DFT results

Calculations on cassiterite (stannic oxide) (ε = +3% along [001], all other strain components zero) with PBE0@PBE yield a computed bandgap energy of 3.0 eV. In the lab, unstrained SnO2 (P42/mnm) shows a band gap of 3.6 eV (300 K, optical).
Calculations on calcite-type GaBO3 [R-3c] with HSEsol yield a computed direct gap Eg,dir of 5.647 eV.
Calculations on Al2AgCuCl8 [P-4] with SevenNet-l3i5 (machine-learned potential) (remark: without LO-TO splitting) yield a highest optical phonon frequency at Γ of 473 cm^-1.
Calculations on BaHgPbSe3 [#174] with PBE+rVV10L yield an atomic volume of 40 Å^3/atom.
With DFT (PBEsol), we obtain for Na6PBi [P-6m2] (+2.25% biaxial strain in the (0001) plane, other dimensions held) a lowest ω_opt(Γ) (< 0 if imaginary) of 49.85 cm^-1.
With DFT (PBEsol), we obtain for NbZrV2Si4 [#25] an atomic volume of 15 Å^3/atom.
With DFT-LDA, we obtain for ReRu9 [#187] ((0001) biaxial strain, ε = +0.5%) a cell parameter a of 2.693 Å, a cell length c of 21.07 Å, a density ρ of 13.76 g/cm^3, an avg. NN distance rNN of 2.614 Å, a shortest center-to-vertex distance in the Re coordination polyhedron of 2.639 Å and a maximum distance from Re to its first-shell neighbors of 2.693 Å.
With DFT (PBEsol), we obtain for ordered AlAs0.5Sb0.5 [#156] a heat of formation of -0.2 eV/atom.
With WC, we obtain for a freestanding sheet of GeBiSbTe4 (uniaxial strain of +3% parallel to the shortest primitive vector) (remark: doubtful) a conduction band minimum below the vacuum level of 4.5 eV.
With DFT (PBE), we obtain for SC16 gallium(III) arsenide [#205] a HV (empirical estimate) of 5.945 GPa, a speed of sound (longitudinal, polycrystalline) of 4.536 km/s, a transverse sound velocity vt of the polycrystalline aggregate of 2.691 km/s and a Debye temperature from elastic constants of 316.2 K. In the lab, GaAs (F-43m) shows a microindentation hardness of 721 kgf/mm², or 7.07 GPa, a longitudinal speed of sound of 5.24 km/s and a transverse speed of sound of 3.35 km/s (single crystal, 300 K, piezoelectrically active shear mode). In the lab, GaAs (zincblende, F-43m) shows a Debye temperature of 345 K (0 K, from elastic constants).
With rVV10, we obtain for ordered Sn0.5Ge0.5Te [#31] an atomic volume of 32 Å^3/atom.
Calculations on ThCr2Si2-type SrPd2Sb2 [I4/mmm] with DFT (r2SCAN) yield a D(E) averaged from about 0.2 eV below to about 0.2 eV above EF of 0.356 states/eV per atom.
Calculations on ordered In0.2Ga0.4Al0.4Sb [#160] with PET-MAD-S 1.6 (machine-learned potential) yield a lowest ω_opt(Γ) (< 0 if imaginary) of 29.38 cm^-1.
With SevenNet-0 (machine-learned potential), we obtain for EuPdPtAs2 [#129] ((001) biaxial strain, ε = +3%) an E_strained − E_unstrained of 6.733 meV/atom and an average in-plane stress (σxx + σyy)/2 (tensile > 0) of 1.685 GPa.
Calculations on CdPbSTe [#160] (constrained to the CdHgSTe lattice) with TPSS yield a computed direct gap Eg,dir of 1.893 eV.
With WC, we obtain for a freestanding sheet of molybdenum(IV) selenide a computed bandgap energy of 0.0 eV.
With PBE0@PBE, we obtain for a freestanding sheet of zirconium chloronitride (uniaxially strained in-plane by +0.75%, normal to a shortest lattice vector) an ionization potential of 7.8 eV.
Calculations on LuTlTe2 [I4/mcm] with DFT (PBEsol) (remark: doubtful) yield a mh* (harmonic average over directions) of 0.413 m_e.
Calculations on Cd2HgSTe2 [#44] (uniaxial [001] strain of +1.6%) with hybrid DFT (HSE06) yield a computed bandgap energy of 0.6 eV.
Calculations on Na2PdC2 [#164] with DFT-LDA (remark: without LO-TO splitting) yield a highest optical phonon frequency at Γ of 1895 cm^-1. Measurements on it find a highest zone-centre phonon of 1862 cm⁻¹ (powder, Raman).
Calculations on BaPbAsI [Pmm2] with DFT (PBE) yield an atomic volume of 51 Å^3/atom.
Calculations on TaNbSe8 [P422] (-2.25% biaxial strain in the (001) plane, other dimensions held) with DFT (PBE) yield a computed bandgap energy of 0.0 eV.
Calculations on InGaO3 [R-3] (+3.6% biaxial strain in the (0001) plane, other dimensions held) with DFT (PBE) yield a computed direct gap Eg,dir of 1.078 eV. When unstrained InGaO3 (β-Ga2O3 type, C2/m) is measured, the band gap is 3.3 eV (approximate).
Calculations on GaPSe4 [#82] ((001) biaxial strain, ε = -1.2%) with RPBE yield a me* of 1.26 m_e.
With HSE06@PBE, we obtain for Sb2AsPO10 [#5] (uniaxial [001] strain of +1.5%) a computed direct gap Eg,dir of 3.656 eV.
Calculations on NaLiAsPN4 [#82] (uniaxial [001] strain of -0.75%) with DFT (PBEsol) yield an E_strained − E_unstrained of 0.175 meV/atom and a uniaxial stress (tension positive) of -0.577 GPa.
Calculations on Ti4CN3 [#65] ((010) biaxial strain, ε = +0.8%) with DFT (PBEsol) yield a maximum distance from C to its first-shell neighbors of 2.121 Å and an ε⊥ (normal to the (010) plane) of -0.317 %.
Calculations on Pb2ZrTiO6 [P4/mmm] with hybrid DFT (HSE06) yield a computed direct gap Eg,dir of 3.314 eV.
Calculations on AgAl [#65] (10 GPa) with DFT (r2SCAN) yield a cell parameter a of 2.837 Å, a lattice parameter b of 4.847 Å, a cell length c of 4.476 Å, a density ρ of 7.277 g/cm^3, an avg. NN distance rNN of 2.650 Å and a shortest center-to-vertex distance in the Ag coordination polyhedron of 2.650 Å.
Calculations on Nb5C6 [P63/mcm] with PET-OMat-S (machine-learned potential) yield a lowest ω_opt(Γ) (< 0 if imaginary) of 118.5 cm^-1.
With DFT (PBEsol), we obtain for HfV [#187] (5 GPa) a relative volume change of -3.758 %.
Calculations on AgAu4Al [P-6m2] (on the lattice of AgAu4In) with DFT (PBEsol) yield a D(E) averaged from about 0.2 eV below to about 0.2 eV above EF of 0.297 states/eV per atom.